{"formula": "RbN3 (rubidium azide)", "sg": "P4/mmm, no. 123", "xc": "DFT (r2SCAN)", "mean atomic volume [A^3/atom]": 19.5}
{"formula": "HfPdAgAl intermetallic", "sg": "F-43m, no. 216", "xc": "hybrid DFT (HSE06)", "mean atomic volume [A^3/atom]": 17.0}
{"formula": "Nb5V intermetallic", "sg": "C2/m, no. 12", "xc": "SOGGA", "mean atomic volume [A^3/atom]": 16.7}
{"formula": "LaScPt2 intermetallic", "sg": "Amm2, no. 38", "xc": "hybrid DFT (HSE06)", "mean atomic volume [A^3/atom]": 22.0}
{"formula": "TiW intermetallic", "sg": "P2_1/m, no. 11", "xc": "LAK", "mean atomic volume [A^3/atom]": 16.8}
{"formula": "Ni2In-type CaH2", "sg": "P63/mmc", "case": "started as Cmcm", "xc": "PBEsol+D3", "mean atomic volume [A^3/atom]": 10.4, "experiment": "CaH2 (Pnma): volume = 11.98 Å³/atom (diffraction)"}
{"formula": "CuSeO3 (copper selenite)", "sg": "P-1, no. 2", "xc": "rVV10", "remark": "not the ground state", "mean atomic volume [A^3/atom]": 14.3, "experiment": "CuSeO3 (P21/c): volume = 13.36 Å³/atom (diffraction)"}
{"formula": "KLa2NbO6", "sg": "C2/m", "case": "+1.5% biaxial strain in the (010) plane", "xc": "DFT (r2SCAN)", "mean atomic volume [A^3/atom]": 16.1}
{"formula": "ordered Mo0.5W0.5GeSi", "sg": "C2/m, no. 12", "xc": "DFT-PBEsol", "mean atomic volume [A^3/atom]": 14.1}
{"formula": "TiW3", "sg": "Immm", "xc": "DFT-PBEsol", "mean atomic volume [A^3/atom]": 15.6}
{"formula": "Pd4Cu intermetallic", "sg": "I4/mmm, no. 139", "xc": "AM05", "mean atomic volume [A^3/atom]": 13.8}
{"formula": "In2GaBAs4", "sg": "Pmm2", "xc": "PBEsol+D4", "mean atomic volume [A^3/atom]": 22.2}
{"formula": "Al3As3InN", "sg": "Pm, no. 6", "xc": "PET-MAD-S 1.6 (machine-learned potential)", "mean atomic volume [A^3/atom]": 20.3}
{"formula": "CGaOY", "sg": "R-3m, no. 166", "xc": "DFT (r2SCAN)", "mean atomic volume [A^3/atom]": 13.6}
{"formula": "Nb2VCu2 intermetallic", "sg": "Fmmm, no. 69", "xc": "DFT-PBEsol", "remark": "doubtful: it relaxed to a cell whose proportions differ from the given one's by over 8%", "mean atomic volume [A^3/atom]": 14.3}
{"formula": "Cs2K2Mg4SbAs3", "sg": "I4mm", "case": "-1.5% biaxial strain in the (001) plane", "xc": "DFT (r2SCAN)", "mean atomic volume [A^3/atom]": 30.5}